DFT results

With SevenNet-0 (machine-learned potential), we obtain for tetragonal Al₄Ni₃Pt (P4/mmm, No. 123) an average volume per atom of 12.7 Å³ per atom.

Calculations on monoclinic GeSnTe₂ (Cm, No. 8) with r2SCAN+rVV10 yield an average volume per atom of 29.6 Å³ per atom.

With PET-OMat-S (machine-learned potential), we obtain for cubic CoW₁₅ (Pm-3m, No. 221) a Voigt–Reuss–Hill shear modulus of 128.6 GPa, a Hill Young's modulus E_H of 334.8 GPa, a C11 of 444.4 GPa, a C12 of 199.6 GPa and a C44 of 132.9 GPa.

Calculations on tetragonal FeMn (P4/mmm, No. 123) (+1.6% uniaxial strain along [001]) with MEAM (force field) (remark: without LO-TO splitting) yield a highest optical phonon frequency at Γ of 209 cm⁻¹.

Calculations on a freestanding sheet of MoO₆W (-0.8% biaxial strain in its plane) with HSE06@PBE yield a calculated lowest direct bandgap of 3.692 eV.

Measurements on HfO2 (PbCl2 type, Pnma) find a bulk modulus of 340 GPa. With DFT-r2SCAN, we obtain for tetragonal HfO₂ a bulk modulus K of 209 GPa.

With LAK, we obtain for ZnCNi3 (Pm-3m) (on the lattice of MgCNi3) a density of electronic states g(E) within roughly 0.2 eV on either side of the Fermi level of 0.728 states/eV per atom, a spin polarisation near the Fermi level of -46.59 % and a largest single-site spin moment (m_max) of 0.185 μB.

With HSE06@PBE, we obtain for tetragonal F₈GeSnSr₂ (P4mm, No. 99) a calculated bandgap of 4.61 eV.

Calculations on orthorhombic Hf₃Zr (Pmm2, No. 25) with PET-OMat-S (machine-learned potential) yield a lowest Γ-point phonon frequency excluding acoustic modes (imaginary reported as negative) of 68.65 cm⁻¹.

Calculations on monoclinic AlGaO₃ (-0.8% uniaxial strain along [100]) with CHGNet 0.3.0+D3(BJ) (machine-learned potential) yield a strain energy E_s of 0.254 meV atom⁻¹ and a σ (uniaxial, tension positive) of -0.947 GPa.

With DFT-PBEsol, we obtain for cubic CoMnSe (F-43m, No. 216) (on the lattice of MnCoTe) a density of electronic states g(E) within roughly 0.2 eV on either side of the Fermi level of 0.721 states/eV per atom, an average electron speed at the Fermi level of 2.385 10⁵ m/s, a spin polarisation near the Fermi level of 95.27 % and a largest single-site spin moment (m_max) of 3.596 μB.

With DFT-PBE, we obtain for Ti2Nb5 (C2/m) (+1% biaxial strain in the (001) plane) a d_max from Nb to its first coordination shell of 3.413 Å and a strain component in the direction normal to (001) of -1.142 %.

When VO2 (P42/mnm) is measured, the volume is 9.77 Å³/atom (diffraction). Calculations on O₂V(R) with DFT-PBEsol yield an average volume per atom of 9.6 Å³ per atom.

Experiment gives unstrained CFKO3Sr (P-6m2) an optical gap of 6.36 eV (single crystal, UV transmission cut-off wavelength). With DFT-PBE, we obtain for hexagonal CFKO₃Sr (P-6m2, No. 187) (+1% biaxial strain in the (0001) plane) a calculated lowest direct bandgap of 4.043 eV.

With PBE+D3(BJ), we obtain for cubic AuLuSn (F-43m, No. 216) (+1.6% uniaxial strain along [001]) a calculated bandgap of 0.00 eV.

With DFT-PBEsol, we obtain for hexagonal InNTi₂ (P6₃/mmc, No. 194) (-2.25% uniaxial strain along [11-20]) a density of electronic states g(E) within roughly 0.2 eV on either side of the Fermi level of 0.503 states/eV per atom, a strain energy E_s of 5.165 meV atom⁻¹ and a σ (uniaxial, tension positive) of -5.487 GPa.

Calculations on Zn4GeSiO8 (P3m1) with rigid-ion Morse (force field) yield a Voigt–Reuss–Hill shear modulus of 36.67 GPa, a Hill Young's modulus E_H of 99.46 GPa, a C11 of 140.0 GPa, a C12 of 99.03 GPa, a C13 of 65.99 GPa and a C33 of 339.0 GPa.

With r2SCAN+rVV10, we obtain for VS2 (P-3m1) a density of electronic states g(E) within roughly 0.2 eV on either side of the Fermi level of 0.671 states/eV per atom and an average electron speed at the Fermi level of 3.451 10⁵ m/s.

With rev-vdW-DF2, we obtain for orthorhombic AuBiF₄ (Cmmm, No. 65) an average volume per atom of 19.3 Å³ per atom.

In the lab, unstrained HfO4Si (I41/amd) shows a volume of 10.73 Å³/atom (diffraction). With PET-OMat-S (machine-learned potential), we obtain for cubic HfO₄Si (F-43m, No. 216) (-3.6% uniaxial strain along [111]) an average volume per atom of 23.1 Å³ per atom.

Calculations on monoclinic AlAs₂Ga₂Sb (Cm, No. 8) with DFT-PBEsol yield a direction-averaged hole mass m_h (harmonic mean) of 0.097 m_0.

Calculations on trigonal Hf₂MoN₄Zr (P3m1, No. 156) (at 7.5 GPa) with MACE-MPA-0 (machine-learned potential) yield an average volume per atom of 11.5 Å³ per atom.

With HSE06@PBE, we obtain for rhombohedral AlGaIn₂O₆ (R3, No. 146) (+1% uniaxial strain along [0001]) a calculated bandgap of 3.80 eV.

Calculations on graphite (C) (P6₃/mmc, No. 194) (-1% biaxial strain in the (0001) plane) with DFT (LDA) yield a strain energy E_s of 7.180 meV atom⁻¹ and an average of the two in-plane principal stresses (tension taken as positive) of -13.61 GPa.

In the lab, Y2O3 (cubic bixbyite, Ia-3) shows an optical gap of 5.71 eV (powder, diffuse reflectance). With HSE06@PBE, we obtain for Y2O3 (P6/mmm) (started as P-62m) a calculated lowest direct bandgap of 3.966 eV.

With SevenNet-0 (machine-learned potential), we obtain for orthorhombic Co₉NbTaTi (Amm2, No. 38) (-1% uniaxial strain along [100]) a strain energy E_s of 0.317 meV atom⁻¹ and a σ (uniaxial, tension positive) of -0.827 GPa.

Calculations on orthorhombic NbO₉Ru₂Sr₃ (Cmmm, No. 65) with DFT (LDA) (remark: doubtful: it includes the strain energy of another functional's geometry) yield an enthalpy of formation of -2.56 eV per atom.

With SevenNet-l3i5 (machine-learned potential), we obtain for orthorhombic Ge₃Si₂Sn (Imm2, No. 44) (-1% uniaxial strain along [010]) an average volume per atom of 23.9 Å³ per atom.

With WC, we obtain for CoAg2Cu (P-6m2) a density of electronic states g(E) within roughly 0.2 eV on either side of the Fermi level of 0.786 states/eV per atom, an average electron speed at the Fermi level of 4.152 10⁵ m/s, a spin polarisation near the Fermi level of -60.36 % and a largest single-site spin moment (m_max) of 1.896 μB.

With DFT-PBEsol, we obtain for orthorhombic HfO₄Sn (Cmmm, No. 65) (-1.2% uniaxial strain along [001]) (remark: without LO-TO splitting) a highest optical phonon frequency at Γ of 765 cm⁻¹.

With LDA (VWN), we obtain for AgNi (P4/mmm) (+1.2% uniaxial strain along [001]) a magnetic moment of 0.12 Bohr magnetons per atom.

Calculations on a freestanding sheet of BiSbTe₃ (-1% biaxial strain in its plane) with DFT-PBE yield a direction-averaged hole mass m_h (harmonic mean) of 0.258 m_0.